crystal  symmetry  case  functional  remark  result  measured
monoclinic GaAl4BN6  Cm  -  PBE+D3  -  hole conductivity effective mass (directional harmonic mean) 0.789 mₑ  -
PdNiCu2Sn4  P-3m1  -  SevenNet-l3i5 (machine-learned potential)  -  lowest optical phonon frequency at Γ (imaginary shown as negative) 56.02 cm⁻¹  -
cubic K2AgGaH6 (potassium silver gallium hydride)  Fm-3m  at a pressure of 3 GPa  DFT-PBEsol  -  lattice parameter a 7.612 angstrom; calculated density 3.943 g/cm3; mean NN distance 2.013 angstrom  -
Cu2Ga2S3Se  C2  -  DFT-PBEsol  -  electron band mass 0.09 mₑ  -
rhombohedral BiSb3S2Te4  R3m  -  PBE+D3(BJ)  -  mean atomic volume 29.1 A^3/atom  -
hcp yttrium  -  under uniaxial strain of -0.75% in the [11-20] direction  LDA (VWN)  -  average DOS within approximately ±0.2 eV of the Fermi level 2.029 states/eV per atom; average band velocity magnitude at EF 2.514 10⁵ m/s  -
rhombohedral Hf2Nb2CrN5 (hafnium niobium chromium nitride)  R3m  -  SevenNet-0 (machine-learned potential)  -  arithmetic mean of the Voigt and Reuss shear moduli 47.89 GPa; Hill Young's modulus EH 135.0 GPa; single-crystal elastic constant C11 329.2 GPa; single-crystal elastic constant C12 244.8 GPa; single-crystal elastic constant C13 207.1 GPa; single-crystal elastic constant C33 283.2 GPa  -
rhombohedral HgAlO2 (mercury aluminum oxide)  R-3m  -  DFT-PBEsol  -  E_f -1.86 eV atom⁻¹  -
tetragonal Cd2HgTe3 (cadmium mercury telluride)  I-4m2  -  vdW-DF2  -  arithmetic mean of the Voigt and Reuss shear moduli 9.13 GPa; Hill Young's modulus EH 24.92 GPa; single-crystal elastic constant C11 46.55 GPa; single-crystal elastic constant C12 18.38 GPa; single-crystal elastic constant C13 27.48 GPa; single-crystal elastic constant C33 36.92 GPa  -
Li3Ti2Zn3  P4mm  -  DFT-PBE  -  calculated electronic band gap 0.00 eV  -
Hf3P2Se2S  Amm2  at 6 GPa  PET-OMat-S (machine-learned potential)  -  mean atomic volume 19.3 A^3/atom  -
tetragonal VCoB2 (vanadium cobalt boride)  I-4m2  at a pressure of 7.5 GPa  DFT-r2SCAN  -  mean atomic volume 8.1 A^3/atom  -
tetragonal Hf3ZrO8 (hafnium zirconium oxide)  P-4m2  (001) in-plane biaxial strain of +1.2%  DFT-PBE  -  calculated minimum vertical band gap 4.234 eV  -
orthorhombic KLiTa2O6 (potassium lithium tantalum oxide)  Amm2  -  SevenNet-0 (machine-learned potential)  -  E_f -2.67 eV atom⁻¹  -
trigonal HfSSe  P3m1  uniaxial ε_[1-100] = +1.5%, ε⊥ = 0  PBE+D3(BJ)  -  E_strain 1.985 meV per atom; stress along the uniaxial loading direction (positive for tension) 1.928 GPa  -
cubic hafnium(IV) selenide  Pa-3  -  HSE03  -  calculated minimum vertical band gap 0.616 eV  HfSe2 (1T, P-3m1): smallest direct gap 2.02 eV (reflectivity)
orthorhombic ScTi3C4 (scandium titanium carbide)  Cmmm  (010) in-plane biaxial strain of +1.5%  GFN1-xTB (tight binding)  -  mean atomic volume 10.2 A^3/atom  -
orthorhombic CaPbTi2O6 (calcium lead titanium oxide)  Imm2  -  rSCAN  doubtful: it includes the strain energy of another functional's geometry  E_f -3.02 eV atom⁻¹  -
BaCdW2O8  I-4  -  DFT (LDA)  doubtful  hole conductivity effective mass (directional harmonic mean) 1.786 mₑ  -
rocksalt hafnium(III) nitride  -  at a pressure of 4.5 GPa  DFT (LDA)  -  mean atomic volume 11.0 A^3/atom  HfN (Fm-3m) at ambient pressure: volume 11.53 Å³/atom (diffraction)
Ta3VO10  P4mm  on the lattice of Ta3NbO10  DFT-PBEsol  -  mean NN distance 1.886 angstrom; mean bond length between the V site and its 5 nearest neighbours 1.838 angstrom  -
hcp elemental tantalum  -  -  DFT-PBE  -  calculated density 16.03 g/cm3; mean NN distance 2.903 angstrom; lattice parameter a 2.903 angstrom; c lattice constant 5.137 angstrom; mean bond length between the Ta site and its 12 nearest neighbours 2.985 angstrom  Ta (bcc, Im-3m): density 16.65 g/cm³
tetragonal intermetallic Re4Ag  I4/mmm  -  DFT-PBEsol  -  calculated density 18.90 g/cm3; mean NN distance 2.704 angstrom; lattice parameter a 2.746 angstrom; c lattice constant 19.86 angstrom; mean bond length between the Re site and its 14 nearest neighbours 2.906 angstrom  -
Ba2TiSnO6  Fm-3m  at 8 GPa  DFT-PBE  -  calculated minimum vertical band gap 3.253 eV  -